UAsTe (space group P4/nmm), +3% biaxial strain in the (001) plane
functional: DFT-LDA
near-Fermi-level density of states (DOS, window half-width ≈ 0.2 eV): 2.961 states/eV per atom
spin polarisation near the Fermi level: 87.12 %
maximum spin magnetic moment on a single atom: 1.957 μB
experimental value: unstrained UAsTe (I4/mmm): ordered moment = 1.59 μB (for U, 4.2 K, neutron powder diffraction)

Sc₃CoGa₃Ge₂ (space group P6̄2m), -0.75% uniaxial strain parallel to [11̄00]
functional: r2SCAN meta-GGA
near-Fermi-level density of states (DOS, window half-width ≈ 0.2 eV): 0.282 states/eV per atom
strain energy Es: 0.493 meV atom⁻¹
uniaxial stress (+ tensile, − compressive): -1.257 GPa

Ca₂Fe₂Sn₂C (space group C2/m)
functional: r2SCAN meta-GGA
near-Fermi-level density of states (DOS, window half-width ≈ 0.2 eV): 0.492 states/eV per atom

MgSc₃C (space group Cmmm)
functional: DFT (PBEsol)
remark: doubtful: the average over energy may be far from the value at the Fermi level itself, and can even change the other way
near-Fermi-level density of states (DOS, window half-width ≈ 0.2 eV): 1.242 states/eV per atom